Q: What does r2SCAN0 give for CsB3H3 (space group Fm-3m)?
A: The calculated band-gap energy is 6.04 eV.

Q: What does HSE06@PBE give for the (11-20) Zn3SSe2 surface (space group P3m1) (6.0 Å thick film)?
A: The calculated band-gap energy is 3.06 eV.

Task: estimate the PBE result for the (010) surface of MgCdSe2 (space group Pmn21) (8.5 Å film).
Answer: calculated band-gap energy 2.16 eV

Q: What does revPBE give for Cd5Se4Te (space group I-4m2)?
A: The calculated band-gap energy is 0.48 eV.
Experimentally, CdSe0.8Te0.2 (alloy, P63mc) has a band gap of 1.56 eV (film, optical absorption).

Q: What does HSE06@PBE give for a sheet of In2SeS (space group Cm) (layer count 2)?
A: The calculated band-gap energy is 2.37 eV.

Task: estimate the PBE result for the (110) surface of Cs2BrI (space group P4/mmm) (6.2 Å film).
Answer: calculated band-gap energy 3.67 eV

Task: estimate the PBE0@PBE result for the (010) CaCd2C3N6 surface (space group C2/m) (10.7 Å thick film).
Answer: calculated band-gap energy 4.46 eV

Task: estimate the r2SCAN+D3(BJ) result for VSe2 (vanadium diselenide) (space group P-3m1).
Answer: calculated band-gap energy 0.00 eV

Task: estimate the GLLB-SC result for HfPtSi (space group F-43m).
Answer: calculated band-gap energy 1.59 eV

Task: estimate the WC result for Ag10P2S8I3Cl (space group Cm).
Answer: calculated band-gap energy 1.09 eV

Q: What does PBE give for Zn2Hg6SeSTe6 (space group R3m) (remark: doubtful: the gap is so narrow that the bands may be crossed or inverted)?
A: The calculated band-gap energy is 0.04 eV.

Task: estimate the HSE06@PBE result for a sheet of hexagonal CdH2O2 (layer count 2).
Answer: calculated band-gap energy 3.64 eV
In experiments on CdH2O2 (P-3m1), the band gap is 4.45 eV (nanostructure, 40 nm, optical absorption).

Q: What does GW (G0W0@PBEsol) give for Mg4AsCl5 (space group P-62m)?
A: The calculated band-gap energy is 4.37 eV.

Q: What does HSEsol give for BaSrSbVO6 (space group Pm)?
A: The calculated band-gap energy is 0.00 eV.

Task: estimate the HSE06@PBE result for zinc-blende beryllium telluride.
Answer: calculated band-gap energy 2.52 eV
When it is measured, the band gap is 2.8 eV (indirect).

Q: What does PBE give for the (100) surface of LiNiP (space group P4/nmm) (3.7 Å film)?
A: The calculated band-gap energy is 0.00 eV.